At the PBEsol+DMFT level, the (110) surface of CoPtNi2Al2 in P4mm (6.0 Å film) shows a largest lasting moment of a d shell in the paramagnet of 0.942 μB, a largest instantaneous moment of a d shell of 1.591 μB and a mass enhancement of the quasiparticles of 2.006. At the PBEsol level, Zr4PtGa in P4/mcc (remark: without LO-TO splitting) shows a highest zone-center phonon of 233 cm⁻¹. According to r²SCAN, Cd(Zn) (site 1 of 3) in SrZn11 in I4_1/amd, No. 141 (1 in 22) has a substitution energy of 0.00 eV. At the vdW-DF-cx level, Ga(Cd) in chalcopyrite CdSiAs2 (1 in 10) shows a computed widest gap near the Fermi level of 0.417 eV and a computed gap between filled and empty levels of 0.000 eV. Experiment gives undoped CdSiAs2 (I-42d) a band gap of 1.55 eV. According to HISS, the (010) surface plane of IrSi in P2_1/c, No. 14 (6.8 Å film) has a density of states within about 0.2 eV of the Fermi level of 0.195 states/eV per atom. According to HSEsol+SOC, stannite Cu2ZnGeSe4 (remark: doubtful) has a computed widest gap near the Fermi level of 0.821 eV. When Cu2ZnGeSe4 (tetragonal) is measured, the band gap is 1.63 eV. At the HSE06 level, Au(Ga) in corundum-type Ga2O3 (25% Au) shows a computed widest gap near the Fermi level of 1.827 eV, a computed gap between filled and empty levels of 1.827 eV, a net spin moment of the cell of 2 μB and a largest spin moment on one atom of 0.951 μB. In the lab, undoped Ga2O3 (α, corundum, R-3c) shows a band gap of 5.1 eV. At the LDA level, Bi substituting for Si in Ag2ZnSiTe4 in I-4 (1 in 5) (remark: doubtful) shows a net spin moment of the cell of 0.000 μB and a largest spin moment on one atom of 0.000 μB. At the r²SCAN level, neutral V(Ge) (next to 2 Hf, 3 Pd and 4 Sc) in Sc2HfPd3Ge3 in Amm2, No. 38 (36-atom cell) shows a density of states within about 0.4 eV of the Fermi level of 0.519 states/eV per atom. According to r²SCAN, the (010) surface plane of Na2PtS2 in Immm, No. 71 (6.6 Å film) has an ionization energy of 4.83 eV. According to PBEsol, Rh(Pd) (4-fold site) in Pd2Si in P31m, No. 157 (1 in 18) has a substitution energy of -0.06 eV. According to r²SCAN, neutral N(i) in Sr2AuIn7 in P4mm, No. 99 (30-atom cell) has a density of states within about 0.4 eV of the Fermi level of 0.310 states/eV per atom. At the LDA level, Ge substituting for Pt in L12 CrPt3 in Pm-3m (16.7% Ge) shows a density of states within about 0.4 eV of the Fermi level of 0.850 states/eV per atom, a spin polarisation near the Fermi level of 39.60 %, a net spin moment of the cell of 6.282 μB and a largest spin moment on one atom of 2.775 μB. At the PBEsol level, Zr5C4N in C2/m shows a density of states within about 0.4 eV of the Fermi level of 0.185 states/eV per atom. At the v2-sregTM level, the (110) surface plane of MgIrAgIn in F-43m, No. 216 (9.1 Å film) (remark: doubtful) shows a work function of 4.33 eV. At the r²SCAN level, RbCrSe2 in R-3m, No. 166 shows a magnetic moment of 0.75 μB per atom. At the OFR2 level, HfNbO4 in P-42_1m, No. 113 (remark: doubtful: a missing or small moment may come from starting with too little spin, or none) shows a density of states within about 0.4 eV of the Fermi level of 0.575 states/eV per atom. At the PBEsol level, Cr2In4SeS7 in Cm, No. 8 shows a density of 4.770 g/cm³, a mean distance to the nearest neighbour of 2.458 Å, a lattice constant a of 13.07 Å, a lattice constant b of 7.393 Å, a lattice constant c of 7.758 Å and a β of the conventional cell of 126.4 °. According to r²SCAN+rVV10, a neutral Co-on-Mg antisite (next to 12 Co, 3 Mg and 1 Nb) in Mg3NbCo8 in P3m1 (36-atom cell) has a density of states within about 0.4 eV of the Fermi level of 0.844 states/eV per atom, a spin polarisation near the Fermi level of -49.75 %, a net spin moment of the cell of 39.18 μB and a largest spin moment on one atom of 2.001 μB. At the HSE06 level, a (100)-oriented film of ScNi2B2C (about 8 Å thick (on the ordered crystal's own axes), with Co for the outermost Ni) shows a work function of 4.47 eV. According to HSE06+D3, In2Te2S3 in C2/m, No. 12 (remark: doubtful: the cell and its end members may not have kept one structure) has an energy of mixing from In2Te5 and In2S5 in the C2/m structure of -27.28 meV/atom. According to PBEsol, As substituting for Mo in wolframite-type MgMoO4 in P2/c (1 in 4) has a net spin moment of the cell of 1 μB and a largest spin moment on one atom of 0.281 μB. At the SevenNet-0 (machine-learned potential) level, Li(Pd) in LaPt4Pd in P-6m2, No. 187 (1 in 6) shows a substitution energy of -0.79 eV. At the BEEF-vdW level, Ti2Mo4Si5 in C2/c, No. 15 shows a density of states within about 0.4 eV of the Fermi level of 0.644 states/eV per atom.